- CCuNO (Cmcm, #63): r²SCAN+D3(BJ) (remark: doubtful) cell length a 4.080 Å
- Al$_{2}$CaO$_{4}$ (P2$_{1}$/m, #11), ε_[100] = +1.2%, uniaxial: DFT-r2SCAN cell length a 5.626 Å, unit cell dimension b 3.748 Å, c 7.054 Å, mass per unit volume 3.602 g/cm^3, avg. NN distance r$_{NN}$ 1.953 Å, shortest O–neighbor distance in the first coordination shell 1.885 Å; vs expt.: Al2CaO4 (P21/m): a = 5.556, b = 3.763, c = 7.056 Å (on the paper's own axes); unstrained Al2CaO4 (P21/c): density = 2.98 g/cm³ (printed as relative density)
- Mo6As5P (P-62m): DFT-r2SCAN cell length a 5.770 Å, c 6.598 Å, mass per unit volume 8.565 g/cm^3, avg. NN distance r$_{NN}$ 2.508 Å
- MgLa3Y2 (P4/mmm), +1.5% uniaxial strain along [110]: DFT-PBEsol cell length a 3.683 Å, c 14.18 Å, mass per unit volume 5.340 g/cm^3, avg. NN distance r$_{NN}$ 3.468 Å, shortest Mg–neighbor distance in the first coordination shell 3.388 Å, largest Mg–ligand distance in the first coordination shell 3.683 Å
- Hf3SiC (Cmcm): DFT-r2SCAN cell length a 3.428 Å, unit cell dimension b 11.04 Å, c 8.673 Å, mass per unit volume 11.65 g/cm^3, avg. NN distance r$_{NN}$ 2.363 Å
- Ba$_{2}$CuZn (R3m, #160), at 1.5 gigapascals: DFT-r2SCAN cell length a 4.446 Å, c 24.39 Å, mass per unit volume 4.815 g/cm^3, avg. NN distance r$_{NN}$ 2.946 Å, shortest Zn–neighbor distance in the first coordination shell 2.567 Å, largest Zn–ligand distance in the first coordination shell 2.567 Å
- Br$_{3}$ClHgNa$_{2}$ (Cm, #8): DFT-r2SCAN (remark: doubtful: two programs disagree under PBEsol) cell length a 14.14 Å, c 8.303 Å, interaxial angle β in the conventional cell 121.2 degrees
- ordered Mg$_{0.25}$Cd$_{0.75}$S (P$\bar{4}$3m, #215): DFT-HSE06 cell length a 5.829 Å, mass per unit volume 4.107 g/cm^3, avg. NN distance r$_{NN}$ 2.492 Å, shortest Mg–neighbor distance in the first coordination shell 2.460 Å, largest Mg–ligand distance in the first coordination shell 2.460 Å
- ordered Ta$_{0.5}$Nb$_{1.5}$Se (P4mm, #99), -1.5% (001) biaxial strain: r²SCAN+D3(BJ) cell length a 3.328 Å, c 9.949 Å, mass per unit volume 9.307 g/cm^3, avg. NN distance r$_{NN}$ 2.695 Å, shortest Se–neighbor distance in the first coordination shell 2.633 Å, largest Se–ligand distance in the first coordination shell 2.863 Å
- ordered Mg$_{0.75}$Hg$_{0.25}$Se (P$\bar{4}$3m, #215), +1.6% (111) biaxial strain: DFT-r2SCAN cell length a 6.037 Å, mass per unit volume 4.450 g/cm^3, avg. NN distance r$_{NN}$ 2.591 Å, shortest Se–neighbor distance in the first coordination shell 2.574 Å, largest Se–ligand distance in the first coordination shell 2.700 Å, strain component in the direction normal to (111) -1.293 %
- delafossite AlCuO$_{2}$ (R$\bar{3}$m, #166), ε_[0001] = +1%, uniaxial: DFT-r2SCAN cell length a 2.837 Å, c 17.14 Å, mass per unit volume 5.108 g/cm^3, avg. NN distance r$_{NN}$ 1.889 Å, shortest Cu–neighbor distance in the first coordination shell 1.884 Å, largest Cu–ligand distance in the first coordination shell 1.884 Å; vs expt.: unstrained AlCuO2 (3-layer polytype, R-3m): a = 2.86, c = 16.94 Å (powder); unstrained AlCuO2 (delafossite, R-3m): density = 5.06 g/cm³
- Al$_{3}$Fe$_{6}$Si$_{2}$V (Cmmm, #65), ε_[001] = +0.8%, uniaxial: DFT-r2SCAN cell length a 3.937 Å, unit cell dimension b 11.80 Å, c 5.683 Å, mass per unit volume 6.578 g/cm^3, avg. NN distance r$_{NN}$ 2.394 Å, shortest Al–neighbor distance in the first coordination shell 2.451 Å
- In3GaAs3Sb (Cm): DFT-r2SCAN cell length a 14.39 Å, unit cell dimension b 4.317 Å, c 7.486 Å, mass per unit volume 5.514 g/cm^3, avg. NN distance r$_{NN}$ 2.587 Å, interaxial angle β in the conventional cell 99.95 degrees
- L12 TiPt3 (Pm-3m), +2% uniaxial strain along [111]: DFT-r2SCAN cell length a 3.935 Å, mass per unit volume 17.27 g/cm^3, avg. NN distance r$_{NN}$ 2.759 Å, shortest Ti–neighbor distance in the first coordination shell 2.759 Å, largest Ti–ligand distance in the first coordination shell 2.805 Å, average strain perpendicular to the loading direction -0.484 %; vs expt.: unstrained TiPt3 (L1_2, Pm-3m): a = 3.916 Å
- Sn3Ge2Si (Imm2): DFT-r2SCAN cell length a 4.304 Å, unit cell dimension b 12.82 Å, c 6.103 Å, mass per unit volume 5.221 g/cm^3, avg. NN distance r$_{NN}$ 2.523 Å
- ReSSe (P3m1, #156): r²SCAN+D3(BJ) (remark: doubtful: two programs disagree under rVV10) cell length a 3.294 Å, c 24.49 Å